Computed values

formula & space group & system & experimental value & method & result \\
\hline
Sn3SiO8 & #148 & - & - & rigid-ion Morse (force field) & isotropic shear modulus μ (Hill approximation) 111.8 GPa; Hill-averaged Young's modulus 291.6 GPa; C11 448.7 GPa; C12 188.2 GPa; C13 124.1 GPa; C33 468.0 GPa \\
HfZrSnO6 & #156 & - & - & SevenNet-0 (machine-learned potential) & isotropic shear modulus μ (Hill approximation) 85.43 GPa; Hill-averaged Young's modulus 225.8 GPa; C11 338.1 GPa; C12 136.3 GPa; C13 181.3 GPa; C33 235.9 GPa \\
PbZnS2 & R-3m & - & - & PBEsol & isotropic shear modulus μ (Hill approximation) 23.74 GPa; Hill-averaged Young's modulus 64.53 GPa; C11 99.57 GPa; C12 65.66 GPa; C13 58.88 GPa; C33 123.7 GPa \\
TeMoO6 & #99 & - & - & PBEsol & isotropic shear modulus μ (Hill approximation) 109.8 GPa; Hill-averaged Young's modulus 273.9 GPa; C11 347.2 GPa; C12 203.2 GPa; C13 42.87 GPa; C33 369.4 GPa \\
B2NP & R3m & - & - & PBEsol & isotropic shear modulus μ (Hill approximation) 187.1 GPa; Hill-averaged Young's modulus 438.6 GPa; C11 444.2 GPa; C12 98.60 GPa; C13 80.72 GPa; C33 613.7 GPa \\
Hf2ZrCN2 & #139 & - & - & PET-OMat-S (machine-learned potential) & isotropic shear modulus μ (Hill approximation) 157.7 GPa; Hill-averaged Young's modulus 388.5 GPa; C11 446.0 GPa; C12 171.8 GPa; C13 109.9 GPa; C33 494.7 GPa \\
magnesium metasilicate (MgSiO3) & #44 & - & MgSiO3 (bridgmanite, Pnma): transverse speed of sound = 6.69 km/s; MgSiO3 (enstatite, Pbca): Poisson's ratio = 0.22, Debye temperature = 719 K; MgSiO3 (enstatite, orthorhombic pyroxene): shear modulus = 75.7 GPa (298 K, isotropic average); MgSiO3 (perovskite, Pnma): longitudinal speed of sound = 10.94 km/s (298 K, isotropic average); MgSiO3 (phase not stated): Young's modulus = 90 GPa (ceramic) & SevenNet-0 (machine-learned potential) & isotropic shear modulus μ (Hill approximation) 84.17 GPa; Hill-averaged Young's modulus 214.8 GPa; Poisson's ratio (Hill) 0.276; longitudinal sound velocity vl (polycrystalline) 8.460 km/s; transverse elastic wave velocity in the polycrystal 4.707 km/s; elastic Debye temperature θD 756.6 K \\
MnAgGe & #139 & - & - & PET-OMat-S (machine-learned potential) & isotropic shear modulus μ (Hill approximation) 18.65 GPa; Hill-averaged Young's modulus 50.79 GPa; C11 80.41 GPa; C12 63.13 GPa; C13 36.60 GPa; C33 117.8 GPa \\
2H-silicon carbide & - & wurtzite starting geometry & SiC (phase not stated): shear modulus = 165 GPa; SiC (α, P63mc): Young's modulus = 490 GPa (single crystal, whisker, tensile modulus along whisker axis) & MEAM (force field) & isotropic shear modulus μ (Hill approximation) 145.4 GPa; Hill-averaged Young's modulus 360.2 GPa; C11 471.5 GPa; C12 219.8 GPa; C13 2.05 GPa; C33 672.7 GPa \\
In2GaAl2P5 & #8 & - & - & GFN1-xTB (tight binding) & isotropic shear modulus μ (Hill approximation) 32.81 GPa; Hill-averaged Young's modulus 85.28 GPa \\
rock-salt PbSe & Fm-3m & - & shear modulus = 25.3 GPa (rock salt, ultrasonic sound velocity), Young's modulus = 65.2 GPa (300 K, from measured sound speeds, ultrasonic pulse-echo), C11 = 123.7 GPa (rock salt, 298 K), C12 = 19.3 GPa (300 K), C44 = 15.9 GPa (rock salt, 298 K), Poisson's ratio = 0.29 (300 K, from measured sound speeds, ultrasonic pulse-echo) & MACE-MPA-0 (machine-learned potential) & isotropic shear modulus μ (Hill approximation) 22.02 GPa; Hill-averaged Young's modulus 56.55 GPa; C11 97.29 GPa; C12 16.83 GPa; C44 14.36 GPa; Poisson's ratio (Hill) 0.284 \\
TaNbMo2P4 & #156 & - & - & SevenNet-l3i5 (machine-learned potential) & isotropic shear modulus μ (Hill approximation) 98.63 GPa; Hill-averaged Young's modulus 255.7 GPa; C11 272.8 GPa; C12 133.8 GPa; C13 175.3 GPa; C33 448.3 GPa \\
cubic KCdF3 & Pm-3m & - & - & r2SCAN & isotropic shear modulus μ (Hill approximation) 23.98 GPa; Hill-averaged Young's modulus 64.13 GPa; C11 128.8 GPa; C12 34.21 GPa; C44 14.66 GPa; Poisson's ratio (Hill) 0.337 \\
CdZnSe2 & #160 & - & - & SevenNet-l3i5+D3(BJ) (machine-learned potential) & isotropic shear modulus μ (Hill approximation) 14.53 GPa; Hill-averaged Young's modulus 39.99 GPa; C11 74.46 GPa; C12 41.28 GPa; C13 40.19 GPa; C33 94.53 GPa \\
TaNbN2 & #156 & - & - & MACE-MPA-0 (machine-learned potential) & isotropic shear modulus μ (Hill approximation) 42.79 GPa; Hill-averaged Young's modulus 120.8 GPa; C11 280.7 GPa; C12 198.7 GPa; C13 195.8 GPa; C33 301.9 GPa \\
Na2AgAl3O6 & C2/c & - & - & MACE-MPA-0 (machine-learned potential) & isotropic shear modulus μ (Hill approximation) 68.99 GPa; Hill-averaged Young's modulus 178.5 GPa; maximum zone-centre vibrational frequency of the computational cell 634.9 1/cm; E − E(C2/m order, 67% unlike pairs) -8.911 meV atom⁻¹; Poisson's ratio (Hill) 0.293; longitudinal sound velocity vl (polycrystalline) 7.278 km/s \\
Sc2SeTe2 & #160 & - & - & PET-OMAD-S+D3(BJ) (machine-learned potential) & isotropic shear modulus μ (Hill approximation) 26.81 GPa; Hill-averaged Young's modulus 66.50 GPa; C11 90.97 GPa; C12 22.69 GPa; C13 21.79 GPa; C33 72.09 GPa \\
HfSSe & #156 & - & - & MACE-MPA-0+D3(BJ) (machine-learned potential) & isotropic shear modulus μ (Hill approximation) 25.04 GPa; Hill-averaged Young's modulus 60.95 GPa; C11 132.4 GPa; C12 22.54 GPa; C13 7.54 GPa; C33 39.84 GPa \\
Ti2Hf2VN5 & I4mm & - & - & PET-OMat-S (machine-learned potential) & isotropic shear modulus μ (Hill approximation) 140.2 GPa; Hill-averaged Young's modulus 355.2 GPa; C11 451.6 GPa; C12 198.6 GPa; C13 124.8 GPa; C33 485.1 GPa \\
fcc ruthenium & - & - & Ru (P63/mmc): shear modulus = 172 GPa, Young's modulus = 422 GPa (annealed); Ru (hcp, P63/mmc): Poisson's ratio = 0.25 & SevenNet-l3i5 (machine-learned potential) & isotropic shear modulus μ (Hill approximation) 91.82 GPa; Hill-averaged Young's modulus 251.3 GPa; C11 393.6 GPa; C12 281.0 GPa; C44 127.4 GPa; Poisson's ratio (Hill) 0.368 \\
CdHgS2 & P3m1 & - & - & optB88-vdW & isotropic shear modulus μ (Hill approximation) 12.92 GPa; Hill-averaged Young's modulus 35.94 GPa; C11 73.18 GPa; C12 48.75 GPa; C13 41.22 GPa \\
TaMoGeSi3 & #38 & - & - & PET-OMat-S (machine-learned potential) & isotropic shear modulus μ (Hill approximation) 137.8 GPa; Hill-averaged Young's modulus 328.4 GPa \\
α-germanium & - & - & shear modulus = 52 GPa (diamond cubic, 300 K, square root of c44(c11-c12)/2 from single-crystal constants), Young's modulus = 132 GPa, C11 = 128.4 GPa (single crystal, 298 K, adiabatic), C12 = 48.26 GPa (diamond, single crystal, 298 K, adiabatic), C44 = 66.7 GPa (cubic, single crystal) & r2SCAN+rVV10 & isotropic shear modulus μ (Hill approximation) 54.87 GPa; Hill-averaged Young's modulus 132.5 GPa; C11 129.1 GPa; C12 48.52 GPa; C44 67.45 GPa \\
ScGa5Al2O12 & #146 & - & - & MACE-MPA-0 (machine-learned potential) & isotropic shear modulus μ (Hill approximation) 91.99 GPa; Hill-averaged Young's modulus 239.4 GPa; C11 355.0 GPa; C12 161.4 GPa; C13 117.1 GPa; C33 317.3 GPa \\